First-principles data

Mg7V [I4/mmm] ((110) in-plane biaxial strain of +2.4%) was studied in PET-OMat-S (machine-learned potential), where its volume equals 21.6 Å³ per atom.
When NiWO4 (P2/c) is measured, the volume is 10.65 Å³/atom (diffraction). Within optB88-vdW, nickel tungstate [Cmmm] (FM ordering) is found to have a volume of 10.7 Å³ per atom.
Experiment gives Te (P3121) at ambient pressure a volume of 34.00 Å³/atom (diffraction). trigonal Te [P3121] (at 1.5 GPa) was studied in PBE+rVV10L, where its volume equals 31.9 Å³ per atom.
In experiments on BaZrO3 (Pm-3m), the volume is 14.73 Å³/atom (diffraction). barium zirconate [P63/mmc] was studied in rigid-ion Morse (force field), where its volume equals 15.6 Å³ per atom.
Rh2CdSn [Fm-3m] was studied in PET-OMat-S (machine-learned potential), where its volume equals 16.9 Å³ per atom.
Within DFT (PBEsol), Zn2Hg3SeTe4 [Imm2] is found to have a volume of 30.7 Å³ per atom.
HfRhGe [P-62m] (+1% strain applied along the [0001] axis) was studied in DFT (PBE), where its volume equals 16.7 Å³ per atom.
SmFeB3O7 [Cmme] was studied in PBE+U, where its volume equals 9.3 Å³ per atom.
Within SevenNet-0 (machine-learned potential), Zr2Fe3Ge [P63/mmc] is found to have a volume of 15.0 Å³ per atom.
Within DFT (PBE), MnAuAl4 [I422] is found to have a volume of 16.4 Å³ per atom.
Within PBE+D3(BJ), InSb3Te6 [R3m] is found to have a volume of 31.1 Å³ per atom.
In experiments on HfO2 (P21/c), the volume is 11.53 Å³/atom (diffraction). Within SevenNet-0 (machine-learned potential), hafnia [Pca21] is found to have a volume of 11.2 Å³ per atom.
Within SevenNet-0 (machine-learned potential), Li2InFeO4 [I-4m2] is found to have a volume of 10.4 Å³ per atom.
SnGeSi14 [P-4m2] was studied in SevenNet-l3i5 (machine-learned potential), where its volume equals 21.4 Å³ per atom.
In experiments on unstrained NaOH (P21/m), the volume is 10.98 Å³/atom (diffraction). Within CHGNet 0.3.0 (machine-learned potential), monoclinic sodium hydroxide ((010) in-plane biaxial strain of +0.75%) (remark: doubtful) is found to have a volume of 11.4 Å³ per atom.
Within DFT (r2SCAN), BiAlO3 [R3m] ((0001) in-plane biaxial strain of +2.4%) is found to have a volume of 11.7 Å³ per atom.
GdPd2Ga [Pnma] was studied in PBE+U, where its volume equals 19.0 Å³ per atom.
Within PET-OMat-S (machine-learned potential), FeCo2NiB2 [Cm] is found to have a volume of 8.8 Å³ per atom.
Within GFN1-xTB (tight binding), SbGa3PAs3 [Pm] is found to have a volume of 22.9 Å³ per atom.
Within DFT (PBE), BeSc2P2S [P-6m2] is found to have a volume of 21.3 Å³ per atom.
As measured, La2Zr2O7 (Fd-3m) has a volume of 14.26 Å³/atom (diffraction). lanthanum zirconate [Fd-3m] was studied in DFT (PBEsol), where its volume equals 14.1 Å³ per atom.
Measurements on SrSe (Fm-3m) find a volume of 30.23 Å³/atom (diffraction). rock-salt SrSe [Fm-3m] was studied in DFT (r2SCAN), where its volume equals 30.9 Å³ per atom.
MgCd2S3 [Cmc21] was studied in PET-OMat-S (machine-learned potential), where its volume equals 25.1 Å³ per atom.
Within CHGNet 0.3.0 (machine-learned potential), WTiO4 [Cmmm] ((010) in-plane biaxial strain of +1%) (remark: doubtful: it relaxed to a cell whose proportions differ from the given one's by over 8%) is found to have a volume of 11.7 Å³ per atom.